DFT results

Formula, Space group, System, Method, Remark, Result, experimental value
tetragonal AgInS2, -, neutral vacancy on the S sublattice (V_S), r2SCAN meta-GGA, -, vacancy-induced change in total magnetic moment 0.00 μ_B, -
Na24Er7GaBr48, P-1, -, HSE06 hybrid DFT, 4f levels left out, calculated band gap including spin-orbit coupling 3.87 eV, -
V2GaC, P63/mmc, "(0001) surface, sites: 1", "RPA, on RPBE's structures", -, ΔE_H* (RPA) -1.06 eV; E_ads^RPA(OH) -2.11 eV; E_ads(H) − E_ads(OH) (RPA) 1.05 eV, -
Bi4Nd5Te, "I4/m, tetragonal", -, r²SCAN+rVV10, -, D_calc 8.36 g/cm³; energy relative to competing phases 0 meV atom⁻¹; DOS at EF 0.24 per eV per atom, -
ordered Cd0.2Zn0.8Te, "P3m1, trigonal", Zn-site Ag (Ag_Zn), "r²SCAN+rVV10, against HSE06's band edges", with a trapped carrier that spread in a larger cell, acceptor CTL w.r.t. VBM 0.41 eV; deepest defect level measured from the nearest band edge 0.41 eV, -
Cd2Ga2O5, R3m, -, HSE06 hybrid DFT, -, HSE06 Fermi surface complexity factor for electrons 1; HSE06 conduction-band effective mass in the light-mass direction 0.23 m0; largest principal electron effective mass (HSE06) 0.24 m0; smallest HSE06 direct gap between the first and second conduction bands near the band edge 2.24 eV; assured electron Fermi-surface complexity factor Nv*K* at the HSE06 level 1; assured HSE06 electron DOS effective mass 0.22 m0, -
Bi4O3(BO3)2, P21/c, -, r²SCAN+rVV10, -, cell volume per atom 13.4 Å3/atom, volume 13.55 Å³/atom (diffraction)
Bi2NiTi4, "I4/mcm, tetragonal", NSP calculation, r2SCAN meta-GGA, -, D_calc 8.22 g/cm³; E_coh per atom 4.32 eV per atom; DOS at EF 0.96 per eV per atom, -